At the r2SCAN+rVV10 level, BiCsGeS4 in P21 shows a V/N of 28.3 Å³ per atom. Experimentally, BiCsGeS4 (P21/c) has a volume of 28.72 Å³/atom (153 K, diffraction). According to r2SCAN+U, Cr2MnO7 in C2 has a calculated direct band gap of 1.18 eV. At the r2SCAN+rVV10 level, indium tellurate (In2TeO6) in P321 shows a V/N of 12.3 Å³ per atom. At the r2SCAN linear response, Monte Carlo level, PdNiRb2F6 in P4/mmm shows a Néel temperature from linear-response theory of 559 K. At the r2SCAN+rVV10 level, lead carbodiimide (PbCN2) in Pnma shows a G of 15 GPa and an E-modulus of 40 GPa. According to r2SCAN+rVV10, Eu3IF5 in P-6m2 has a maximum local moment m_max of 6.74 μ_B, a Js of 1.56 T and a lowest energy among non-FM spin configurations, referenced to FM of 1 meV per magnetic atom. At the DFT-r2SCAN level, ThTl2F6 in Pccm shows a heat of formation of -3.24 eV/atom. At the DFT-r2SCAN level, CuK3O2 in I4/mmm shows a heat of formation of -1.16 eV/atom. According to DFT-r2SCAN, TiMgTe2 in P-3m1 has a heat of formation of -0.85 eV/atom. At the DFT-r2SCAN level, GaZnLa in P63mc shows an incompressibility of 66 GPa. At the DFT-HSE06 level, TiCa2GeO6 in C2/m shows a heat of formation of -2.80 eV/atom. At the r2SCAN+D4 level, ordered Hf0.75Zr0.25Cl in Pm shows a magnetization M of 0.00 μB per atom. According to DFT-PBE, CoY2NaO6 in P21/c has a maximum local moment m_max of 1.23 μ_B, a Js of 0.20 T, an abs((N_↑ − N_↓)/(N_↑ + N_↓)) at EF of 100 % and a lowest energy among non-FM spin configurations, referenced to FM of 25.3 meV per magnetic atom. According to DFT-r2SCAN, MnCsAs in P4/nmm has a V/N of 29.4 Å³ per atom. At the DFT-r2SCAN level, MnNaB2O5 in C2/c (element: Na) shows an energy relative to competing phases after complete removal of sodium of 87 meV/atom. At the r2SCAN+U level, Mn4Y2O7 in C2/m shows a ρ_calc of 5.11 g/cm3 and a formation energy with respect to competing phases of 77 meV/atom. According to r2SCAN+U, VOCl in Pmmn has a degree of spin polarisation of a current flowing in the best direction of 0.0 %, a max. AM spin splitting of 0.00 eV and an average altermagnetic (AM) splitting of opposite-spin bands of 0.000 eV. At the DFT-r2SCAN level, NbCrF6 in I4/mmm shows a ρ_calc of 3.14 g/cm3, a formation energy with respect to competing phases of 69 meV/atom and a cohesion energy of 4.94 eV/atom. At the DFT-r2SCAN level, gadolinium oxide hydroxide (GdO(OH)) in P4/nmm shows a magnetization M of 0.00 μB per atom. According to DFT-r2SCAN, Cd2Pt5GdK in R-3m has a magnetization M of 0.80 μB per atom. At the DD-RSH-CAM with spin-orbit coupling level, CdKP in P-6m2 shows a calculated bandgap difference (lowest direct − fundamental, DD-RSH-CAM) of 0.12 eV. At the r2SCAN+U+rVV10 level, MoZnCl4 in Cm shows a magnetization M of 0.00 μB per atom. At the DFT-r2SCAN level, Cs2Sb4O7 in C2 shows a V/N of 25.5 Å³ per atom. At the DFT-HSE06 level, defect chalcopyrite cadmium aluminum selenide in I-4 shows a magnetization M of 0.00 μB per atom.